Experiment gives AlPO4 (P3121) a volume of 12.86 Å³/atom (diffraction). At the MACE-MPA-0 (machine-learned potential) level, AlPO4 in No. 4 shows a mean atomic volume of 16 Å³/atom.